Q: What does r2SCAN give for SrCuNi₂F₈ [Cmmm, no. 65]?
A: The atomic volume is 13.1 Å3/atom.

Task: estimate the r2SCAN+rVV10 result for GeSn2Zn3O6 [P4mm] (at 3 GPa).
Answer: atomic volume 13.6 Å3/atom

Q: What does rev-vdW-DF2 give for Hf₂PtS₂Se₄ [Cm, no. 8] (-2% uniaxial strain along [001])?
A: The atomic volume is 22.8 Å3/atom.

Task: estimate the OFR2 result for Sc₂GeSe [P3m1, no. 156].
Answer: atomic volume 20.6 Å3/atom

Task: estimate the r2SCAN result for CuAlF₅ [Immm, no. 71].
Answer: atomic volume 11.3 Å3/atom

Experimentally, MgTiO3 (R-3) has a volume of 10.25 Å³/atom (diffraction).
Task: estimate the rigid-ion Morse (force field) result for MgTiO3 [R32] (R32 order with 75% unlike pairs).
Answer: atomic volume 10.5 Å3/atom

Task: estimate the r2SCAN result for URuB₄ [Cmmm, no. 65].
Answer: atomic volume 10.0 Å3/atom

Q: What does vdW-DF2 give for NbWCo4 [F-43m]?
A: The atomic volume is 13.1 Å3/atom.

Q: What does optPBE-vdW give for Nb₅CuAl₄ [P4/mmm, no. 123] (-0.8% biaxial strain in the (110) plane)?
A: The atomic volume is 16.5 Å3/atom.

Q: What does PET-OMAD-S (machine-learned potential) give for Ca₂Ga₂O₅ [Ima2, no. 46] (-2.4% uniaxial strain along [010])?
A: The atomic volume is 11.9 Å3/atom.

In the lab, unstrained PrMo2Si2C (P4/mmm) shows a volume of 16.01 Å³/atom (295 K, diffraction).
Task: estimate the PBEsol result for PrMo₂Si₂C [P4/mmm, no. 123] (-1.5% biaxial strain in the (001) plane).
Answer: atomic volume 15.5 Å3/atom

Task: estimate the LDA result for ordered Cd₀.₅Zn₀.₅Pd [Fm-3m, no. 225].
Answer: atomic volume 14.7 Å3/atom